DFT results

Crystal & Symmetry & Case & Method & Computed minimum direct band gap [eV] & experiment \\
\hline
Ag2Se & Cmcm & on the lattice of Ag2S & mBJ & 1.609 & unstrained Ag2Se (P212121): band gap = 0.2 eV (polycrystal) \\